First-principles data

Hf₂ZrSiS₈ (Cm) by MACE-MPA-0 (machine-learned potential) (remark: without LO-TO splitting) => top zone-centre optical mode 433 cm⁻¹
MoReTe₄ (Cm) by rev-vdW-DF2 => N(E) within ~0.2 eV of E_F 0.420 states/eV per atom
Y₂ZrO₅ (C2/c) by HSE06 hybrid DFT => computed E_gap 5.96 eV
CaAl₂HfO₆ (Imm2), +2.4% uniaxial strain along [100] by WC => m_h* (harmonic average over directions) 1.277 m₀
KCrO2 (C2/m), -2% biaxial strain in the (100) plane by PET-OMat-S (machine-learned potential) => elastic strain energy 7.030 meV/atom, half-trace of the in-plane stress tensor (compression negative) -4.579 GPa
Pb2SnTiO6 (P4/mmm), at 6 GPa by DFT (PBEsol) => computed E_gap 1.78 eV
Pb₃Ge₇ (Cm) by PET-MAD-S 1.6 (machine-learned potential) => B_0 48 GPa
La₂FeAlO₆ (Fm3̄m) by r²SCAN+rVV10 => computed E_gap 1.45 eV
high-temperature clinoenstatite (MgSiO₃) by DFT (PBE) => computed minimum direct energy gap 4.856 eV [observed: MgSiO3 (enstatite, Pbca): band gap 8.8 eV (300 K, normal-incidence specular reflectance)]
cubic CsCdCl₃ (Pm3̄m) by r²SCAN+D3(BJ) => mean atomic volume 28.6 Å^3/atom [observed: volume 28.12 Å³/atom (diffraction)]
ZnSiN₂ (P3m1) by PET-MAD-S 1.6 (machine-learned potential) => G_H 104.0 GPa, Hill Young's modulus E_H 262.8 GPa, second-order elastic constant C11 337.0 GPa, second-order elastic constant C12 123.5 GPa, second-order elastic constant C13 84.88 GPa, second-order elastic constant C33 405.4 GPa
ordered Cd₀.₆Zn₀.₄Se (R3m), +0.5% biaxial strain in the (11-20) plane by r2SCAN meta-GGA => mean atomic volume 26.5 Å^3/atom